formula  space group  case  experiment  method  remark  result
demicheleite-(Br) (bismuth sulfobromide)  -  -  formation enthalpy = -168.2 kJ/mol (powder, 298 K, decomposition pressure measurements)  PET-MAD-S 1.6+D3(BJ) (machine-learned potential)  -  ΔE_f -0.8 eV atom⁻¹
monoclinic hafnium diselenide (HfSe₂)  C2/m  -  HfSe2 (phase not stated): band gap = 1.13 eV (indirect, bulk)  LDA  doubtful: the gap is so narrow that the bands may be crossed or inverted  calculated band-gap energy 0.1 eV
cubic MnZn(110) surface  Pm-3m  slab thickness = 4.2 Å  -  LDA  -  DOS near E_F (about ±0.2 eV) 1.446 states/eV per atom; DOS spin polarization near E_F -61.44 %; maximum site-projected spin moment 3.526 Bohr magnetons
tetragonal ordered In₀.₆Ga₀.₄As(100) surface  I-4m2  slab thickness = 4.3 Å  -  PBE  -  average nearest-neighbor distance ⟨d_NN⟩ 2.534 Å; separation of the film's two opposite outermost atomic planes 2.994 Å; shortest interatomic distance d_min 2.428 Å